CuSe₂Tl (I4̄2d, #122) / DFT-PBEsol / heat of formation: -0.2 eV/atom [measured: formation enthalpy = -97.22 kJ/mol (298 K, EMF with liquid electrolyte)]
CdSSeZn (R3m, #160) / r2SCAN+SOC / heat of formation: -0.8 eV/atom
Ag₂CuIn (Pmmm, #47) / DFT (LDA) (remark: doubtful: it includes the strain energy of another functional's geometry) / heat of formation: 0.0 eV/atom
Al₃Co₄Mo (P4/mmm, #123) / DFT-PBEsol / heat of formation: -0.4 eV/atom
Ni₂PdPtTe₈ (C2/m, #12) / DFT (LDA) (remark: doubtful: it includes the strain energy of another functional's geometry) / heat of formation: -0.3 eV/atom
Ca8Pd3Au (P422) / MACE-MPA-0 (machine-learned potential) / heat of formation: -0.6 eV/atom
CaRuNiGa2 (I-4m2) / DFT-PBEsol / heat of formation: -0.4 eV/atom
Bi₂CuLa (P4/nmm, #129) / DFT-HSE06 / heat of formation: -0.7 eV/atom
CaCu₂In (P4/mmm, #123) / DFT-HSE06 / heat of formation: 0.0 eV/atom
AlI₈InY₂ (P1̄, #2) / r2SCAN+rVV10 / heat of formation: -1.4 eV/atom
Cd₃PbS₃Te (P3m1, #156) / PET-OMAD-S (machine-learned potential) / heat of formation: -0.4 eV/atom
GaSi5 (P-6m2) / BLYP (remark: doubtful: it includes the strain energy of another functional's geometry) / heat of formation: 0.9 eV/atom
CuMgNiSc (F4̄3m, #216) / DFT (LDA) / heat of formation: -0.3 eV/atom
AuGaV₄ (Cmmm, #65) / DFT-PBEsol / heat of formation: -0.1 eV/atom
Li₃PS₄ (P4̄3m, #215) / PET-OMAD-S (machine-learned potential) / heat of formation: -0.9 eV/atom
As₂Mo (C2/m, #12), C2 before optimization / DFT-HSE06 (remark: doubtful: it includes the strain energy of another functional's geometry) / heat of formation: -0.3 eV/atom
AuCuLa₂ (Amm2, #38) / DFT-PBEsol / heat of formation: -0.4 eV/atom
TaPtAl (I4mm) / DFT-PBEsol / heat of formation: -0.7 eV/atom
Sc5SbAs4 (Immm) / AM05 (remark: doubtful: it includes the strain energy of another functional's geometry) / heat of formation: -1.3 eV/atom
MnPb₄ (Im3̄m, #229) / MACE-MPA-0 (machine-learned potential) / heat of formation: 0.3 eV/atom
AsGe₂Hg₂Sb₃ (C2, #5) / PET-OMat-S (machine-learned potential) / heat of formation: 0.1 eV/atom
AlLiO₂ (P3m1, #156) / DFT (LDA) (remark: doubtful: it includes the strain energy of another functional's geometry) / heat of formation: -3.1 eV/atom [measured: AlLiO2 (P41212): formation enthalpy = -1190 kJ/mol (298 K, Kubaschewski's thermochemical tables)]
RuTi (P4/mmm, #123) / optB88-vdW / heat of formation: -0.8 eV/atom [measured: RuTi (Pm-3m): formation enthalpy = -154 kJ/mol (calorimetry)]
SnTi₂V (Ama2, #40) / DFT-HSE06 (remark: doubtful: it includes the strain energy of another functional's geometry) / heat of formation: -0.2 eV/atom